MnS2 (P-3m1) by LDA => volume per atom 15.0 Å³/atom; vs expt.: MnS2 (Pa-3): volume = 18.76 Å³/atom (diffraction)
zircon-type ScVO₄ by TASK => hole eff. mass (directional harmonic avg.) 3.240 m_0
Ti₆Al₂O (Fm3̄m, No. 225), neutral O vacancy (VO), cell size N_atoms = 36 by HSE06 => calculated gap between the highest occupied and lowest unoccupied levels 0.069 eV
V2Ru3Ir3 (Pm), neutral V-on-Ru antisite (site 1 of 3), 32-atom cell by PBEsol => average DOS within approximately ±0.4 eV of the Fermi level 0.923 states/eV per atom
Hf₂Nb₂In (I4/mmm, No. 139), Zn-on-In substitution (ZnIn), 1 in every 5 substituted by HSE06 => average DOS within approximately ±0.4 eV of the Fermi level 0.722 states/eV per atom
Ag2Au7Cu (Pm) by EAM (force field) => bulk modulus B 153 GPa
La₄Ni₄FeRu₃Al₈ (I4̄2m, No. 121) by PBEsol => total magnetic moment per atom 0.04 Bohr magnetons per atom
InGaCrAlO₆ (R3, No. 146) by PBEsol => volume per atom 10.0 Å³/atom
ordered Mg₀.₅Hg₀.₅S (R3̄m, No. 166), I-on-S substitution (IS), 1 in every 14 substituted by LAK (remark: doubtful: it includes the strain energy of another functional's geometry) => substitution energy 1.58 eV
Ni₂AuSn₄ (R3̄m, No. 166), neutral interstitial Ni (Niᵢ), 28-atom cell, μ_i = μ_i(pure element) by SCAN (remark: doubtful: it includes the strain energy of another functional's geometry) => defect formation energy 0.23 eV
SnP₂O₆F₂ (P3̄, No. 147), sheet, 2-layer stack by HSEsol => calculated E_g^dir 6.935 eV
Hg₃SSe₂ (010) (Cc, No. 9), 19.3 Å thick film by HSEsol => E_vac − E_CBM 5.24 eV
SrY₂Ag₂Al₇ (C2/m, No. 12), neutral interstitial Sr (Srᵢ), 36-atom cell, μ_i = μ_i(pure element) by r²SCAN => defect formation energy 4.44 eV
La3MoO6 (R-3), neutral Cu interstitial, 40-atom cell by r²SCAN (remark: not the ground state; doubtful: two programs disagree under PBEsol) => net spin magnetisation per cell 11 Bohr magnetons
Sc2Te3 (P21/m) by HSE06 => calculated E_g^dir 1.018 eV
Al2O3 (P63/mmc), neutral Al vacancy (5-fold site), 40-atom cell, Al-rich by MACE-MPA-0 (machine-learned potential) => defect formation energy 11.20 eV
orthorhombic perovskite ScVO₃, neutral F interstitial (Fᵢ), cell size N_atoms = 40 by PBEsol => net spin magnetisation per cell 15 Bohr magnetons, largest on-site spin moment 1.514 Bohr magnetons
V₂CS (P6₃/mmc, No. 194) by PBEsol => average DOS within approximately ±0.4 eV of the Fermi level 0.714 states/eV per atom
MoCoP (Pnma, No. 62), neutral Mo vacancy (VMo), 24-atom cell, μ_i = μ_i(pure element) by r²SCAN => defect formation energy 0.88 eV
Ca2SF2 (P-3m1), (10-11) surface, 9.0 Å film by HISS => calculated E_g^dir 1.961 eV
Y₃Sc₂InN₆ (Pmm2, No. 25) by HSEsol (remark: doubtful) => electron effective mass 0.28 m_0
Ag₂Cu (Fmmm, No. 69) by PBEsol => volume per atom 14.9 Å³/atom
Lu₂V₂SeO₇ (P1, No. 1), closely spaced dopants by CHGNet 0.3.0+D3(BJ) (machine-learned potential) => binding energy E_b of the defect pair (negative for attraction) -1.593 eV
Y₂Ga₃ScN₆ (C2, No. 5) by PET-MAD-S 1.6 (machine-learned potential) => volume per atom 11.6 Å³/atom
SrNi₄P₂ (P4₂/mnm, No. 136) by PBEsol => lowest zone-center optical phonon frequency (negative if imaginary) 114.2 cm⁻¹
Y4Ni3Bi8 (P-4m2), neutral Bi-on-Ni antisite (site 3 of 3), 30-atom cell, from the pure elements by PBEsol (remark: doubtful) => defect formation energy 2.19 eV
In2Ga3P2Sb3 (Cm), (010) surface, 4.2 Å film by PBEsol => E_surf 0.45 J/m^2
Ag₄Al₇ (P1, No. 1), Mg-on-Ag substitution (MgAg) (site 2 of 4), 1 in every 12 substituted by HSE06 => substitution energy -0.10 eV
Al5P2As2Sb (R3m), (11-20) surface, 6.0 Å film by HSE06 => calculated E_g^dir 0.656 eV
BaCaMgMoO₆ (F4̄3m, No. 216) by HSE06 (remark: doubtful: the cell and its end members may not have kept one structure) => energy of mixing ΔE_mix (reference states: Ba₂MgMoO₆ and Ca₂MgMoO₆, both in space group Fm3̄m) 17.78 meV/atom
inverse trirutile WV₂O₆ by r²SCAN => average DOS within approximately ±0.4 eV of the Fermi level 0.369 states/eV per atom, spin polarisation in the vicinity of the Fermi level 99.24 %, largest on-site spin moment 1.565 Bohr magnetons; vs expt.: ordered moment = 0.9 μB (for V, neutron powder diffraction)
Pt₃Ga, (101) film, around 9 angstroms thick, outermost platinum swapped out for nickel by HSE06 => average DOS within approximately ±0.2 eV of the Fermi level 0.290 states/eV per atom, spin polarisation in the vicinity of the Fermi level -12.36 %, largest on-site spin moment 1.000 Bohr magnetons